First-principles data

rhombohedral Au₂Sr₃ [R3̄], In substitutional on Au, site fraction 1/12
functional: r2SCAN
substitution energy: 1.0 eV

tetragonal Sc₄CSn₂ (001) [I4/mmm], 7.4 Å thick film
functional: r2SCAN+D3(BJ)-ATM
surface energy: 0.8 J/m2

monoclinic TiSiGe (001) [P2/c], 6.3 Å thick film
functional: LDA
density of states within about 0.2 eV of the Fermi level: 0.525 states/eV per atom

chalcopyrite CuBS₂, Br substitutional on S, site fraction 1/16
functional: SOGGA
remark: doubtful: it includes the strain energy of another functional's geometry
substitution energy: 2.0 eV

RhCuAl [Fmmm]
functional: N12
remark: doubtful: it relaxed to a cell whose proportions differ from the given one's by over 8%
density of states within about 0.4 eV of the Fermi level: 0.408 states/eV per atom

rhombohedral Zn₃HgCdTe₅ [R3m]
functional: Stillinger-Weber (force field)
elastic constant C44: 15.98 GPa
Poisson's ratio (Hill average): 0.326
longitudinal speed of sound in a polycrystal: 3.461 km/s
transverse speed of sound in a polycrystal: 1.758 km/s
elastic Debye temperature: 187.9 K

rhombohedral SnGe₁₁ [R3], Si substitutional on Sn, site fraction 1/4
functional: r2SCAN
density of states within about 0.4 eV of the Fermi level: 0.035 states/eV per atom

hexagonal AlV₂N [P6₃/mmc], neutral Al vacancy defect, supercell size: 32 atoms
functional: r2SCAN
mean outward shift of the defect site's first shell of neighbours: 0.000 Å
largest shift of a host atom: 0.042 Å

YRh4CuGa2 [P4/mmm], neutral Rh-on-Ga antisite (8-fold site), 32-atom cell
functional: PBEsol
density of states within about 0.4 eV of the Fermi level: 0.737 states/eV per atom

tetragonal NiCoPdFeMn₂ [I4mm]
functional: PBEsol
density of states within about 0.4 eV of the Fermi level: 0.883 states/eV per atom
spin polarisation near the Fermi level: -8.71 %
largest spin moment on one atom: 3.494 μB
energy of mixing from Mn2FePdNi2 and Mn2FePdCo2 in the P4mm structure: 4.787 meV/atom

Sc5Al3N8 [P2/m]
functional: HSE06
calculated widest gap near the Fermi level: 1.492 eV
calculated gap between filled and empty levels: 1.492 eV

orthorhombic Mn₂CaNAs [Cmcm], neutral Ca vacancy defect, 30 atoms per supercell, pure elements as reference
functional: r2SCAN
formation energy: 4.5 eV

cubic Al₈Fe₅ [I4̄3m], Mn substitutional on Al (12-fold site), site fraction 1/16
functional: HSE06
remark: doubtful: it includes the strain energy of another functional's geometry
substitution energy: 0.1 eV

CsRbAgSb [P21/m], neutral Cs vacancy, 32-atom cell
functional: vdW-DF2
calculated widest gap near the Fermi level: 1.046 eV
calculated gap between filled and empty levels: 0.000 eV

orthorhombic In₂ZnBa₅ (010) [Pbam], 7.1 Å thick film
functional: HSE06
remark: doubtful: it includes the strain energy of another functional's geometry
surface energy: 0.3 J/m2

hexagonal SnFrAs [P6₃mc]
functional: HISS+SOC
calculated smallest direct gap: 0.464 eV
hole mass (harmonic mean over directions): 0.151 m_e

monoclinic Ga₃Al₃Ti₈ [C2/m]
functional: r2SCAN
formation energy: -0.5 eV/atom

monoclinic Ga₂AlInP₃Sb [Pm]
functional: r2SCAN
hole mass (harmonic mean over directions): 0.175 m_e
shear modulus (Hill average): 41.89 GPa
Young's modulus (Hill average): 105.3 GPa
energy of mixing from InGa3P3Sb and InAl3P3Sb in the Pm structure: -14.21 meV/atom
Poisson's ratio (Hill average): 0.257
Vickers hardness (empirical estimate): 6.326 GPa

orthorhombic AlIn₂N₂As [Imm2], Ge substitutional on In, site fraction 1/10
functional: r2SCAN
density of states within about 0.4 eV of the Fermi level: 0.105 states/eV per atom

monoclinic Mo₂W₄C₃ [Cm]
functional: HSE06
remark: doubtful: it includes the strain energy of another functional's geometry
formation energy: -0.1 eV/atom

PtSbAs [P213]
functional: PET-MAD-S 1.6 (machine-learned potential)
lowest optical phonon at the zone centre (negative if imaginary): 79.57 cm⁻¹

monoclinic Ag₄SrBa₃As₂Sb₂ [Cm]
functional: r2SCAN
density: 6.295 g/cm³
mean distance to the nearest neighbour: 2.967 Å
lattice constant a: 19.79 Å
lattice constant b: 4.731 Å
lattice constant c: 8.198 Å
β of the conventional cell: 114.5 °

tetragonal Cu₂AgPSe₄ (100) [I4̄2m], 14.3 Å thick film
functional: MS0
electron affinity: 4.3 eV

orthorhombic Cd₂MgSe₂Te [Cmc2₁]
functional: PBEsol+D3
remark: doubtful: it includes the strain energy of another functional's geometry
formation energy: -0.7 eV/atom

hexagonal AlInCr₄C₂ [P6̄m2]
functional: LDA
density of states within about 0.2 eV of the Fermi level: 0.895 states/eV per atom

orthorhombic FeSbTe [Pnma]
functional: PBEsol
remark: not the ground state
formation energy: 0.3 eV/atom

Sn₄CoMn, (100) film, ~10 Å thick, outermost Sn replaced by In
functional: PBEsol
density of states within about 0.2 eV of the Fermi level: 0.826 states/eV per atom
spin polarisation near the Fermi level: -22.32 %
largest spin moment on one atom: 3.418 μB

monoclinic PtRuO₄ (010) [P2₁/c], 9.0 Å thick film
functional: TM
remark: doubtful: it includes the strain energy of another functional's geometry
surface energy: 1.8 J/m2

In4GaN5 [Imm2], (100) surface, 6.9 Å film
functional: PBEsol
electron affinity: 4.7 eV

Ba2In2O5 [Ima2], Pb substituting for In (6-fold site), 1 in 8
functional: r2SCAN
calculated widest gap near the Fermi level: 0.746 eV
calculated gap between filled and empty levels: 0.000 eV
experiment: Ba2In2O5 (Ima2): optical gap 2.94 eV (at an unstated temperature, by diffuse reflectance spectroscopy, on a polycrystal)

monoclinic HfCs₂Cl₄Br₂ (100) [C2/m], 6.4 Å thick film
functional: HISS+SOC
ionization potential: 7.2 eV

tetragonal CaCs₂Cl₂I₂ (100) [I4/mmm], 8.1 Å thick film
functional: GAM
ionization potential: 5.0 eV